{"compound": "fluorite PrO2", "system": "8 GPa", "method": "GGA-PBEsol", "V/N [A^3/atom]": 12.3, "experiment": "PrO2 (Fm-3m) at ambient pressure: volume 13.08 Å³/atom (diffraction)"}
{"compound": "CdPbSSe", "space_group": "R3m, No. 160", "method": "HSE06@PBE", "computed Eg^dir [eV]": 1.414}
{"compound": "CsRbW4N12", "space_group": "F-43m, No. 216", "method": "DFT-LDA", "remark": "doubtful: it includes the strain energy of another functional's geometry", "formation energy [eV per atom]": 0.29}
{"compound": "zinc-blende AlP", "space_group": "F-43m", "system": "-1.2% biaxial strain in the (110) plane", "method": "GFN1-xTB (tight binding)", "remark": "without LO-TO splitting", "maximum zone-center phonon frequency (no LO-TO splitting) [cm⁻¹]": 385, "experiment": "unstrained AlP (zincblende, F-43m): zone-centre TO phonon 54.62 meV (300 K)"}
{"compound": "Ti3Ni4", "space_group": "R-3, No. 148", "method": "PET-OMat-S (machine-learned potential)", "V/N [A^3/atom]": 13.1, "experiment": "volume 13.03 Å³/atom (293 K, diffraction)"}
{"compound": "h-ScN", "space_group": "P63/mmc", "method": "HSE", "computed Eg^dir [eV]": 2.333, "experiment": "ScN (rock-salt, Fm-3m): smallest direct gap 2.1 eV"}
{"compound": "InGaAsSb", "space_group": "P3m1, No. 156", "method": "GGA-PBEsol", "remark": "without LO-TO splitting", "maximum zone-center phonon frequency (no LO-TO splitting) [cm⁻¹]": 237}
{"compound": "Hg8Se2Te3S3", "space_group": "Pm, No. 6", "method": "MACE-MPA-0 (machine-learned potential)", "formation energy [eV per atom]": -0.16}
{"compound": "W2Re2S7Se", "space_group": "Pm, No. 6", "method": "LAK", "computed bandgap energy [eV]": 0.00}
{"compound": "LiYAgP2", "space_group": "Pmmm, No. 47", "system": "ε_[010] = +2%, uniaxial", "method": "r²SCAN", "average DOS within approximately ±0.2 eV of the Fermi level [states/eV per atom]": 0.311}
{"compound": "Li2TaPO6", "space_group": "R-3", "method": "PET-OMat-S (machine-learned potential)", "remark": "without LO-TO splitting", "maximum zone-center phonon frequency (no LO-TO splitting) [cm⁻¹]": 902}
{"compound": "Pb2ZrTiO6", "space_group": "I4/m", "method": "r²SCAN", "remark": "doubtful: it includes the strain energy of another functional's geometry", "formation energy [eV per atom]": -2.65}
{"compound": "TiCrO2", "space_group": "P-3m1, No. 164", "method": "GGA-PBEsol", "average DOS within approximately ±0.2 eV of the Fermi level [states/eV per atom]": 0.812, "Fermi velocity averaged over the Fermi surface [10⁵ m/s]": 1.844, "spin polarization near the Fermi level [%]": 29.34, "maximum local spin moment [μ_B]": 3.550}
{"compound": "cubic spinel lithium manganate", "method": "r²SCAN", "net magnetization [Bohr magnetons per atom]": 0.71}
{"compound": "Mg6MnO8", "space_group": "Fm-3m, No. 225", "method": "MACE-MPA-0 (machine-learned potential)", "lowest optical-branch frequency at the BZ center (negative for an imaginary mode) [cm⁻¹]": 175.4}
{"compound": "silver copper sulfide", "space_group": "Cmcm, No. 63", "method": "r²SCAN", "lowest optical-branch frequency at the BZ center (negative for an imaginary mode) [cm⁻¹]": 27.71}
{"compound": "BaPbHf2O6", "space_group": "Pmm2, No. 25", "method": "HSE06@PBE", "computed Eg^dir [eV]": 4.975}
{"compound": "Sr2Ga3Al5", "space_group": "P2, No. 3", "system": "ε_[001] = -2.4%, uniaxial", "method": "PBE+D3(BJ)", "computed bandgap energy [eV]": 0.00}
{"compound": "HfZr3Se8", "space_group": "C2/m, No. 12", "system": "ε_[100] = +2.4%, uniaxial", "method": "GGA-PBEsol", "remark": "doubtful: the gap is so narrow that the bands may be crossed or inverted", "computed Eg^dir [eV]": 0.270}
{"compound": "indium(III) phosphide", "method": "GGA-PBEsol", "bulk elastic modulus [GPa]": 67, "experiment": "bulk modulus 71 GPa (from measured elastic constants)"}
{"compound": "AuAgCu2", "space_group": "P4/mmm, No. 123", "method": "EAM (force field)", "remark": "without LO-TO splitting", "maximum zone-center phonon frequency (no LO-TO splitting) [cm⁻¹]": 209}
{"compound": "Ge2Si3C3Sn2", "space_group": "R3m, No. 160", "method": "GGA-PBEsol", "formation energy [eV per atom]": 0.32}
{"compound": "GaB2N2P", "space_group": "P3m1, No. 156", "system": "16 GPa", "method": "GW (G0W0@PBEsol)", "computed Eg^dir [eV]": 2.008}
{"compound": "TiSnS4", "space_group": "P-3m1, No. 164", "system": "1 GPa", "method": "PBE+D3(BJ)", "remark": "doubtful: the gap is so narrow that the bands may be crossed or inverted", "computed bandgap energy [eV]": 0.14}
{"compound": "ZrSSe", "space_group": "P3m1, No. 156", "method": "GGA-PBE", "remark": "doubtful: it includes the strain energy of another functional's geometry", "formation energy [eV per atom]": -1.45}
{"compound": "2H-tungsten diselenide", "space_group": "P63/mmc, No. 194", "system": "ε_[1-100] = -1.6%, uniaxial", "method": "PBE+D3(BJ)", "V/N [A^3/atom]": 19.6, "experiment": "unstrained WSe2 (P63/mmc): volume 20.26 Å³/atom (diffraction)"}
{"compound": "V2H", "space_group": "I41/amd", "system": "-1% biaxial strain in the (100) plane", "method": "PET-MAD-S 1.6 (machine-learned potential)", "V/N [A^3/atom]": 9.4}
{"compound": "rock-salt gallium(III) nitride", "method": "SCAN", "V/N [A^3/atom]": 9.4, "experiment": "GaN (P63mc): volume 11.52 Å³/atom (diffraction)"}
{"compound": "MgAl", "space_group": "R-3m", "method": "GGA-PBE", "average DOS within approximately ±0.2 eV of the Fermi level [states/eV per atom]": 0.386, "Fermi velocity averaged over the Fermi surface [10⁵ m/s]": 12.85}
{"compound": "AgCuPdSn", "space_group": "Pm, No. 6", "system": "(100) biaxial strain, ε = +2.4%", "method": "r²SCAN", "V/N [A^3/atom]": 16.6}
{"compound": "FePtPdNi", "space_group": "Pmmm, No. 47", "method": "optB86b-vdW", "net magnetization [Bohr magnetons per atom]": 1.16}
{"compound": "CsCl-type ruthenium monosilicide", "system": "(110) biaxial strain, ε = +3%", "method": "r²SCAN", "strain energy [meV per atom]": 27.76, "direction-averaged in-plane stress σip (positive for tension) [GPa]": 11.48}